When SrAlSi (No. 194) is calculated with r2SCAN, for the best-conducting or the mean polarisation, the ħω at interband Im ε = 1 (best-conducting or mean polarization) is 0.62 eV. We ran r2SCAN+rVV10, for the best-conducting or the mean polarisation on Sc2HfHg3C2 (No. 164) (remark: above a zero of ε1 at 1.45 eV that is too damped to count) and found that its energy ħω_pl of the lowest plasma resonance (highest-conductivity or mean polarisation) is 12.89 eV. We ran AMSET without the carriers' screening of phonons (r2SCAN's bands fitted to HSE06's, with spin-orbit coupling) on Au3TaTe4 (No. 215) (temperature: 300, bands: hse06, carriers: electrons, doping: 19) and found that its n-type carrier mobility at 300 K computed with AMSET is 12 cm²/Vs, its AMSET electron mobility along the second-best axis at 300 K is 12 cm²/Vs, its POP share of the total electron scattering rate at 300 K (pure crystal) is 84 %, its polar optical phonon scattering rate of electrons in the pure crystal at 300 K is 48.8 per ps, its electron drift mobility μ computed using AMSET at a carrier density of 10¹⁹ cm⁻³ and 300 K is 8 cm²/Vs and its AMSET n-type conductivity at 300 K for n = 10¹⁹ cm⁻³ is 13 S/cm. We ran DFT-r2SCAN on NbNBr2 (No. 11) and found that its ion-clamped dielectric constant (r²SCAN) is 4.68. We ran DFT-r2SCAN on NaAlSiS4 (No. 82) and found that its magnetic moment per atom is 0.00 μB/atom. When CdZnOF2 (R3m) is calculated with rev-vdW-DF2, the atomic volume is 14.0 Å^3/atom. We ran r2SCAN+rVV10 on AuPO3 (No. 20) (remark: without LO-TO splitting) and found that its highest phonon wavenumber at q = 0 (without LO–TO splitting) is 1192 cm^-1. We ran DFT-r2SCAN on AgLuS2 (I41md) and found that its magnetic moment per atom is 0.00 μB/atom. When Hg4NbCl6 (No. 162) is calculated with r2SCAN+rVV10, the plasma energy (minimum over polarisation directions) is 0.34 eV, the solar absorptivity of a planar surface is 47 %, the localized surface plasmon resonance quality factor −ε1/ε2 at 633 nm is 0.02, the reflectance R at λ = 633 nm is 55 %, the T_vis (daylight, 10 nm thick film) is 83 % and the difference in reflectivity between polarization directions at a wavelength of 633 nm is 50 points. We ran r2SCAN with independent particles and HSE06's gap, where absorption reaches 1 per μm on Ba2HfSbO6 (R3m) (remark: by direct transitions alone, 0.04 eV above the indirect gap) and found that its threshold energy hν for an absorption coefficient of 1 per micron is 3.34 eV. When Ag4IBr4Cl (No. 8) is calculated with r2SCAN+rVV10, the calculated energy band gap is 0.80 eV. When AuVO3 (No. 12) is calculated with r2SCAN+rVV10, the crystal density is 6.97 g/cm3, the E_hull (compound itself excluded from the hull) is 100 meV/atom and the cohesive energy is 5.14 eV per atom. When ScMgSn2 (No. 123) is calculated with DFT-r2SCAN, the calculated energy band gap is 0.00 eV. When KNaO (P4/nmm) is calculated with r2SCAN+rVV10, the total (electronic + ionic) dielectric constant is 10.7. When strontium azide (Sr(N3)2) (No. 12) is calculated with DFT-r2SCAN, the magnetic moment per atom is 0.00 μB/atom. When Ca2InN (Cmcm) is measured, the volume is 22.16 Å³/atom (diffraction). We ran DFT-r2SCAN on Ca2InN (No. 63) and found that its atomic volume is 22.0 Å^3/atom.